Simulation summary

We ran rSCAN on Rb4IBr3F4 (space group No. 38) (remark: doubtful: it includes the strain energy of another functional's geometry) and found that its heat of formation is -1.99 eV/atom. When Ba4As2HBr (space group R-3m) is calculated with DFT-LDA (remark: doubtful: it relaxed to a cell whose proportions differ from the given one's by over 8%), the computed lowest direct band-gap energy E_dir is 1.180 eV. When ordered GaSb0.75P0.25 (space group No. 215) (ε_[111] = -4.5%, uniaxial) is calculated with LAK, the density of states N(E) averaged over approximately E_F ± 0.2 eV is 0.013 states/eV per atom, the E(ε) − E(0) is 19.81 meV/atom and the applied uniaxial stress (σ > 0 for tension) is -4.979 GPa. We ran rVV10 on the tantalum tungsten tin selenide Ta2WSnSe8 (space group No. 156) (remark: without LO-TO splitting) and found that its ω_max(Γ) is 264 cm⁻¹. We ran DFT (PBEsol) on Rb2AuI (space group R-3m) and found that its Hill shear modulus is 5.09 GPa, its VRH Young's modulus is 13.22 GPa, its elastic modulus C11 is 17.54 GPa, its elastic modulus C12 is 6.08 GPa and its elastic modulus C13 is 9.22 GPa. We ran rVV10 on Ca3Tl3SeS2Cl3 (space group No. 8) and found that its wavenumber of the lowest-lying optical phonon at the Brillouin zone centre (negative if imaginary) is 41.33 cm⁻¹. We ran PET-OMat-S (machine-learned potential) on LiCa3Ru2Ga6 intermetallic (space group No. 160) and found that its heat of formation is -0.38 eV/atom. We ran PET-MAD-S 1.6 (machine-learned potential) on ordered Mg0.5Zn0.5O (space group No. 59) ((100)-plane biaxial strain: +3%) and found that its E(ε) − E(0) is 18.15 meV/atom and its average in-plane normal stress (+ tensile, − compressive) is 9.754 GPa. When ordered Cs0.25Rb0.75Br2 (space group No. 8) is calculated with hybrid DFT (HSE06), the highest zone-center phonon frequency of the computed cell is 232.2 cm⁻¹ and the mixing energy relative to CsBr2 and RbBr2 in the C2/m structure is 2.103 meV/atom. When MgMnPt4Au2N2 (space group No. 139) is calculated with PET-OMat-S (machine-learned potential) (remark: not the ground state), the Hill shear modulus is 33.32 GPa, the VRH Young's modulus is 93.78 GPa, the elastic modulus C11 is 219.1 GPa, the elastic modulus C12 is 197.2 GPa, the elastic modulus C13 is 124.1 GPa and the elastic modulus C33 is 209.4 GPa. When RbScGeCl6 (space group No. 149) ((10-10)-plane biaxial strain: -1.5%) is calculated with hybrid DFT (HSE06) (remark: doubtful: two programs disagree under PBEsol), the lattice constant c is 7.156 Å. When ordered Hf2Ge0.5Si0.5 (space group No. 97) is calculated with DFT (PBEsol), the bulk modulus is 146 GPa. We ran DFT (PBEsol) on dhcp Pd (remark: doubtful) and found that its electron-phonon coupling strength λ is 0.467. We ran LDA (VWN) on RhNiCu2 intermetallic (space group No. 225) (cell parameters taken from RhNiZn2) and found that its density of states N(E) averaged over approximately E_F ± 0.2 eV is 1.498 states/eV per atom, its average electron speed at the Fermi level is 1.666 10⁵ m/s, its spin polarization P close to the Fermi level is -62.20 % and its largest local magnetic moment (spin contribution) is 0.596 μ_B. When ZnWO4 (P2/c) is measured, the thermal conductivity is 4.76 W/(m K) (along a, 300 K, steady-state longitudinal heat flow). We ran DFT (PBEsol) on sanmartinite (ZnWO4) (remark: doubtful: two programs disagree under PBEsol) and found that its mean phonon thermal conductivity κ_ph at a temperature of 300 K is 4.182 W m-1 K-1 and its isotopically pure lattice thermal conductivity κ_pure at 300 K, averaged over x, y and z is 4.204 W m-1 K-1. We ran HISS+SOC on SrNiSeO6 (space group No. 149) and found that its wavenumber of the lowest-lying optical phonon at the Brillouin zone centre (negative if imaginary) is 130.4 cm⁻¹. When InGa3BBi5 (space group No. 160) (cell parameters taken from InGa3BSb5) is calculated with HSE03, the density of states N(E) averaged over approximately E_F ± 0.2 eV is 0.075 states/eV per atom. When InGa2P2As (space group No. 119) is calculated with DFT-LDA, the electron effective mass m* is 0.06 m_0. When the zirconium vanadium chromium germanide Zr4V3CrGe4 (space group No. 12) is calculated with hybrid DFT (HSE06), the V/N is 16.5 A^3/atom. When Y2C electride ([11-20]–[1-100] shear strain: +4.5%) is calculated with DFT (r2SCAN), the mean NN distance is 2.456 Å, the shortest C nearest-neighbour distance is 2.456 Å and the longest C–neighbour distance in the first coordination sphere is 2.517 Å. When the silver magnesium rhodium hydride AgMgRhH6 (space group No. 216) is calculated with MACE-MPA-0 (machine-learned potential), the Hill shear modulus is 17.58 GPa, the VRH Young's modulus is 48.70 GPa, the elastic modulus C11 is 96.17 GPa, the elastic modulus C12 is 58.00 GPa, the elastic modulus C44 is 16.64 GPa and the ν_VRH is 0.385. We ran PET-OMAD-S (machine-learned potential) on ordered In0.2Ga0.8Sb (space group No. 160) (under 3 GPa) (remark: without LO-TO splitting) and found that its ω_max(Γ) is 229 cm⁻¹. When W5Nb3 intermetallic (space group No. 115) is calculated with DFT-LDA (remark: doubtful), the density of states N(E) averaged over approximately E_F ± 0.2 eV is 0.843 states/eV per atom. When the tin bismuth fluoride SnBiF5 (space group No. 15) is calculated with SevenNet-0 (machine-learned potential), the V/N is 21.4 A^3/atom. We ran PET-OMAD-S (machine-learned potential) on GaBAl4N6 (space group No. 8) and found that its Hill shear modulus is 128.9 GPa, its VRH Young's modulus is 321.8 GPa, its highest zone-center phonon frequency of the computed cell is 793.2 cm⁻¹, its mixing energy relative to GaAl2N3 and BAl2N3 in the Imm2 structure is 21.70 meV/atom, its ν_VRH is 0.248 and its estimated Vickers hardness (empirical correlation) is 19.47 GPa. When the cesium lithium bismuth chloride Cs2LiBiCl6 (space group No. 225) is calculated with hybrid DFT (HSE06), the a is 10.68 Å, the crystal density is 3.791 g/cm³ and the mean NN distance is 2.867 Å. When Ga5P4Bi (space group No. 160) is calculated with SevenNet-0 (machine-learned potential), the wavenumber of the lowest-lying optical phonon at the Brillouin zone centre (negative if imaginary) is 22.54 cm⁻¹. We ran PET-OMAD-S (machine-learned potential) on TaAl3 intermetallic (space group No. 123) and found that its bulk modulus is 107 GPa. When YbPdAg4 intermetallic (space group No. 216) (cell parameters taken from YbPdCu4) is calculated with DFT (r2SCAN) (remark: without LO-TO splitting), the ω_max(Γ) is 459 cm⁻¹. In experiments on Cs2PuBr6 (Fm-3m), the formation enthalpy is -1697.4 kJ/mol (single crystal, 298.15 K). We ran TM on the cesium plutonium bromide Cs2PuBr6 (space group No. 164) (remark: doubtful: it includes the strain energy of another functional's geometry) and found that its heat of formation is -1.90 eV/atom. We ran hybrid DFT (HSE06) on the tin cadmium mercury sulfide SnCdHg3S5 (space group No. 160) and found that its crystal density is 6.037 g/cm³, its mean NN distance is 2.573 Å, its a is 4.194 Å, its lattice constant c is 53.80 Å and its average distance from the Sn site to its 4 nearest neighbors is 2.815 Å. We ran DFT (r2SCAN) on La6MoS12 (space group R-3) and found that its directional harmonic mean hole mass ⟨1/m_h*⟩⁻¹ is 1.478 m_0.